DFT results

HSE06@PBE gives MoSeS (molybdenum sulfoselenide) (P3̄m1, no. 164) a theoretical band gap of 1.04 eV. Experimentally, MoSeS (Janus 1H monolayer, P3m1) has an optical gap of 1.75 eV (monolayer, 77 K, photoluminescence). RPBE predicts that a (110)-oriented surface of bcc elemental iron (9.9-Å-thick slab) has a work function of 4.65 eV. Measurements on the (110) surface of Fe (Im-3m) find a work function of 5 eV (single crystal, (110) face, clean surface).